Computed values

Ga3SbTe2 in P-3m1 by optB86b-vdW => enthalpy of formation -0.14 eV per atom
Ir2Rh2Cu in Cm, at 20 gigapascals by HISS => calculated band gap E_g 0.00 eV
ScAlN2 in C2/m by WC => volume 9.9 Å³ per atom
Ni2AlSi in Fm-3m by HSE06 => calculated band gap E_g 0.00 eV
SrMg6InGa in P4mm by PBEsol => polycrystalline P-wave velocity 4.661 km/s, v_t (polycrystal) 2.662 km/s, Debye temperature derived from elastic moduli 304.2 K
PbZn3S4 in I-42m by TASK => electron effective mass 0.36 mₑ
CaZrTeO6 in P312 by r2SCAN => enthalpy of formation -2.52 eV per atom
Nb2RuMo2 in I4/mmm by PET-OMat-S (machine-learned potential) => volume 16.4 Å³ per atom
V2Ni in Fmmm by r2SCAN (remark: without LO-TO splitting) => ω_max(Γ) 296 cm^-1
Mn2CoGa in F-43m by r2SCAN (remark: doubtful: the run may have ended in a false, metastable or unconverged electronic or spin state) => enthalpy of formation -0.15 eV per atom
MgZnHgO3 in P2/m by HSE06 => calculated band gap E_g 2.05 eV
ordered Sn3.5Ge3Si0.5Pb in Pm by r2SCAN => ρ_calc 5.903 g/cm3, mean NN distance 2.615 Å, lattice parameter a 6.221 Å, unit cell dimension b 4.385 Å, c-axis lattice parameter 17.63 Å, conventional unit-cell parameter β 90.16 °
BeZnGe2Bi4 in I-4 by PBEsol => near-Fermi-level density of states (DOS, window half-width ≈ 0.2 eV) 0.107 states/eV per atom, Hill-averaged shear modulus G_H 21.39 GPa, VRH Young's modulus 55.55 GPa, second-order elastic constant C11 64.48 GPa, second-order elastic constant C12 36.95 GPa, second-order elastic constant C13 35.87 GPa
ordered Ga0.2Al0.8P0.8Sb0.2 in R3m by PBEsol => second-order elastic constant C33 153.3 GPa, second-order elastic constant C44 34.74 GPa, Voigt-Reuss-Hill Poisson ratio ν_VRH 0.280, Vickers hardness (empirical model) 5.931 GPa, polycrystalline P-wave velocity 6.329 km/s, v_t (polycrystal) 3.501 km/s
ZrAuCu4 in F-43m, ε_biax = +1.6% in the (111) plane by r2SCAN => lowest zone-centre optic mode frequency (negative when imaginary) 97.01 cm^-1
zinc-blende CdTe, ε_biax = -1% in the (111) plane by CHGNet 0.3.0+D3(BJ) (machine-learned potential) => volume 34.6 Å³ per atom [lab value: unstrained CdTe (F-43m): volume = 34.01 Å³/atom (diffraction)]
TaSbO5 in P4/nmm by mBJ => calculated band gap E_g 4.14 eV
Al2InP3 in P3m1 by LDA => volume 21.5 Å³ per atom
CsRbTe in P4/nmm by PBEsol => calculated band gap E_g 1.87 eV
HgMn3STe3 in C2 by PBEsol => Hill-averaged shear modulus G_H 11.15 GPa, VRH Young's modulus 30.73 GPa, maximum local spin moment 4.080 Bohr magnetons, Voigt-Reuss-Hill Poisson ratio ν_VRH 0.378, polycrystalline P-wave velocity 3.107 km/s, v_t (polycrystal) 1.377 km/s
Mg2AgSb in Fm-3m by PET-MAD-S 1.6 (machine-learned potential) => lowest zone-centre optic mode frequency (negative when imaginary) 50.78 cm^-1
ordered In1.5Al0.5NAs in Cm by PBEsol (remark: without LO-TO splitting) => ω_max(Γ) 604 cm^-1
ordered PbSe0.8Te0.2 in R-3m, at 4 gigapascals by r2SCAN => lattice parameter a 4.319 Å, c-axis lattice parameter 52.81 Å, ρ_calc 8.640 g/cm3, mean NN distance 3.038 Å, shortest bond length from Pb to its first coordination sphere 3.021 Å, distance from lead to the furthest atom in its first coordination sphere 3.161 Å
SrAu2As2 in I4/mmm by r2SCAN => volume 22.2 Å³ per atom